* NbAlC (space group No. 129): WC DOS near EF (about ±0.2 eV) 0.461 states/eV per atom
* 4H-germanium (space group No. 194), biaxial ε∥ = +1.2%, (11-20) plane: DFT-r2SCAN lowest Γ-point phonon frequency excluding acoustic modes (imaginary reported as negative) 52.14 cm-1
* YAlF6 (space group Fm-3m), +3% biaxial strain in the (001) plane: BLYP lowest Γ-point phonon frequency excluding acoustic modes (imaginary reported as negative) 72.16 cm-1, average electronic part of the relative permittivity 1.921, isotropically averaged refractive index n(λ → ∞) 1.386, birefringence (ne − no) -0.006
* BiHBr2 (space group No. 194): rVV10 formation enthalpy -0.5 eV/atom
* ordered ScTe0.5Se1.5 (space group No. 1), -4.5% (010) biaxial strain, out-of-plane dimension fixed: DFT-PBEsol strain-induced change in total energy 36.74 meV atom⁻¹, direction-averaged in-plane stress σip (positive for tension) -5.869 GPa
* rock-salt zirconium nitride, biaxial ε∥ = -0.8%, (111) plane: DFT-PBEsol (remark: without LO-TO splitting) maximum zone-center phonon frequency (no LO-TO splitting) 510 cm-1
* ferroelectric lithium niobate, biaxial ε∥ = +1%, (0001) plane: DFT-HSE06 calculated E_gap 5.0 eV [measured: unstrained LiNbO3 (ferroelectric, congruent, R3c): optical gap = 3.94 eV (UV-VIS absorption)]
* kesterite-type Cu2ZnGeTe4, -1.5% (001) biaxial strain, out-of-plane dimension fixed: MACE-MPA-0 (machine-learned potential) strain-induced change in total energy 3.944 meV atom⁻¹, direction-averaged in-plane stress σip (positive for tension) -1.531 GPa